r²SCANh run on monoclinic Ga4Al3InAs6Sb2 (Cm), [100] axis strained uniaxially by +2.4% finished: calculated smallest direct gap = 1.035 eV
LDA run on cubic antiperovskite Ca3SnO, [111] axis strained uniaxially by -0.75% finished: energy relative to the unstrained cell = 0.544 meV/atom, uniaxial stress, positive in tension = -1.001 GPa
PET-OMat-S (machine-learned potential) run on hexagonal LaGa2 (P6/mmm), uniaxial strain ∥ [1-100]: +2%, transverse dimensions constant (remark: without LO-TO splitting) finished: top optical phonon = 226 cm-1
HSE run on double perovskite MgLa2GeO6, (0001) biaxial strain, ε = -2% finished: strain normal to the (0001) plane = 1.242 %
B3PW91 run on LaTaN2O (Fmmm), +0.5% biaxial strain in the (100) plane finished: calculated smallest direct gap = 2.013 eV; vs lab value: unstrained LaTaN2O (alloy, Imma): band gap 2.0 eV (optical measurement)
GGA-PBEsol run on tetragonal Mn3Au4In (I4/mmm) (remark: not the ground state) finished: net moment = 1.51 μB/atom
HSE run on tetragonal MgLa2Cu3Al4 (P-4m2) finished: calculated band gap = 0.00 eV
SCAN+rVV10 run on InAl4PSb4 (I-4) finished: volume = 28.0 Å³/atom
r²SCAN run on IrPd2AgO6 (R3), on the lattice of IrNi2AgO6 finished: mean distance to the nearest neighbour = 1.977 Å, mean distance from the Pd site to its first shell of neighbours = 1.999 Å
vdW-DF-cx run on monoclinic ZrMo2SnSe8 (P2/m), under 4 GPa finished: density of states within about 0.4 eV of the Fermi level = 0.440 states/eV per atom
r²SCAN run on Ta5CN4 (R-3m) finished: volume = 10.8 Å³/atom
r²SCAN run on BaGe3Te4 (Pm) finished: volume = 32.6 Å³/atom
r²SCAN run on cubic SiTe2 (Pa-3), [111] axis strained uniaxially by -0.8% finished: density of states within about 0.4 eV of the Fermi level = 0.551 states/eV per atom, energy relative to the unstrained cell = 0.359 meV/atom, uniaxial stress, positive in tension = -0.552 GPa
r²SCAN+D3(BJ) run on C2H9N4O4P (Cc) finished: energy of formation = -0.80 eV/atom
B1WC run on cubic Ba4SO3 (P-43m) finished: volume = 28.3 Å³/atom
GGA-PBEsol run on Cs2TiClBr5 (I4mm), on the lattice of Cs2HfClBr5 finished: bulk modulus = 8 GPa